{"formula": "Ba3SrCa2W2O12", "sg": "P1", "xc": "DFT-r2SCAN", "total magnetic moment per atom [μB per atom]": 0.00}
{"formula": "Zr2Sb", "sg": "I4/mmm", "xc": "DFT-r2SCAN", "elongation of the Wulff shape": 1, "flatness of the minimum-surface-energy crystal shape": 1, "relative area of the most exposed facet family in the Wulff construction [%]": 60.2, "Wulff-averaged surface energy [J m-2]": 1.33, "energy of formation of a 5 nm nanocrystal [eV/atom]": -0.498, "ECS sphericity": 0.92}
{"formula": "GdBN2(10-11)", "sg": "R-3c, rhombohedral", "case": "against: InP", "xc": "r2SCAN+rVV10", "ionisation potential from a semi-local functional [eV]": 5.35, "semi-local DFT electron affinity (EA) [eV]": 2.77}
{"formula": "Nb2SiTe4", "sg": "P-1", "xc": "DFT-HSE06", "computed minimum direct band gap [eV]": 0.64}
{"formula": "Tl5Pb", "sg": "Cmmm", "xc": "DFT-r2SCAN", "total magnetic moment per atom [μB per atom]": 0.00}
{"formula": "Ba2SnSb3(111)", "sg": "Pm, monoclinic", "xc": "r2SCAN+rVV10", "γ_surf [J m-2]": 0.43}
{"formula": "Ta11RuSi24", "sg": "C2, monoclinic", "case": "single ruthenium impurity atom", "xc": "DFT-PBEsol", "dopant solution energy [eV]": -1.06, "enthalpy of solution of the dopant at saturation [eV]": 0.77, "change in supercell volume induced by a single dopant atom [Å^3]": -4.9, "E_b (solute–vacancy) [eV]": 0.24}
{"formula": "BeHgGe2As4", "sg": "I-4", "xc": "DFT-r2SCAN", "ρ_calc [g/cm^3]": 6.05, "energy relative to competing phases [meV/atom]": 59, "E_coh [eV/atom]": 3.02}
{"formula": "scandium trifluoride", "sg": "P6/mmm, hexagonal", "xc": "DFT-r2SCAN", "volume [Å^3/atom]": 17.9, "experiment": "volume 17.69 Å³/atom (305 K, diffraction)"}
{"formula": "BeSnP2(110)", "sg": "I-42d, tetragonal", "xc": "the study of adsorption in HSE06 (starting from r2SCAN's structures)", "adsorption energy E_ads of CO calculated with the HSE06 hybrid functional [eV]": -0.56}
{"formula": "Zr6MnTe2", "sg": "P-62m, hexagonal", "xc": "DFT-r2SCAN", "largest atomic magnetic moment [Bohr magnetons]": 2.75, "magnetisation μ_0M [T]": 0.14, "unsigned degree of spin polarisation at E_F [%]": 10, "energy gain of the FM state over the most stable alternative spin configuration [meV per magnetic atom]": 25}
{"formula": "Hf3TiO8", "sg": "P-1", "case": "Cr on Hf's site", "xc": "the study of a defect in HSE06 (with r2SCAN's lattice and size correction)", "donor level below the CBM (HSE06) [eV]": 3.52, "HSE06 acceptor ionisation energy of the defect, measured from the top of the valence band [eV]": 1.69, "HSE06-calculated depth ΔE of the deepest defect level from the closer of E_c and E_v [eV]": 1.69}
{"formula": "Ra2Ti3Ta4O18", "sg": "P21/c", "xc": "DFT-r2SCAN", "ρ_calc [g/cm^3]": 7.62, "energy relative to competing phases [meV/atom]": -10, "E_coh [eV/atom]": 6.98}
{"formula": "SrLaPt", "sg": "Pmmn, orthorhombic", "xc": "r2SCAN+rVV10", "bulk modulus K [GPa]": 26}
{"formula": "Ba3Ag4As4", "sg": "Immm, orthorhombic", "xc": "DFT-r2SCAN", "ρ_calc [g/cm^3]": 6.93, "energy relative to competing phases [meV/atom]": 41, "E_coh [eV/atom]": 3.39, "electronic DOS g(E_F) [per eV per atom]": 0.11}
{"formula": "Mg2HfIr5B2", "sg": "P4/mbm, tetragonal", "xc": "DFT-PBEsol", "formation enthalpy [eV/atom]": -0.54}